First-principles data

| formula | symmetry | system | observed | functional | cell volume per atom [Å³/atom] |
|---|---|---|---|---|---|
| rhombohedral ZnSiN₂ | R3m, no. 160 | pressure: 6 GPa | - | PBEsol | 10 |
| zinc-blende AlN | - | (001) in-plane biaxial strain of +2% | unstrained AlN (P63mc): volume = 10.43 Å³/atom (diffraction) | optB88-vdW | 11 |
| NbWPt2 | Pmmm | - | - | SevenNet-0 (machine-learned potential) | 16 |
| hexagonal CaZnOTe | P6₃mc, no. 186 | - | - | r²SCAN | 22 |
| tetragonal Mg₂SiGeSb₄ | I-4, no. 82 | - | - | PBEsol | 30 |
| orthorhombic Al-Sn-Cu compound AlSnCu | Ima2, no. 46 | - | - | WC | 17 |
| HfZr3Ag2 | P4mm | - | - | HSE06 | 21 |
| Sc2SiGeSe6 | R3 | -4.5% biaxial strain in the (0001) plane | - | rVV10 | 24 |
| tetragonal Rb₂MgCl₂Br₂ | I4/mmm, no. 139 | - | - | HISS | 31 |
| Ga2AsSb | P3m1 | +2.4% uniaxial strain along [11-20] | - | HSE06 | 26 |
| tetragonal Ta-Rh-Pt compound TaRhPt₂ | P4/mmm, no. 123 | - | - | SevenNet-l3i5 (machine-learned potential) | 16 |
| rhombohedral Cd₃Sn₂Se₂Te₃ | R3m, no. 160 | - | - | MACE-MPA-0 (machine-learned potential) | 28 |
| cubic Nb-Ni compound NbNi₃ | Pm-3n, no. 223 | - | NbNi3 (Pmmn): volume = 12.44 Å³/atom (diffraction) | HSE06 | 12 |
| orthorhombic InGa₂Al₂P₅ (indium gallium aluminum phosphide) | Imm2, no. 44 | - | - | r²SCAN | 21 |
| trigonal InGaN₂ (indium gallium nitride) | P3m1, no. 156 | pressure: 1.5 GPa | - | PBEsol | 13 |
| monoclinic SiSSe | C2/m, no. 12 | - | - | r2SCAN+D3(BJ) | 26 |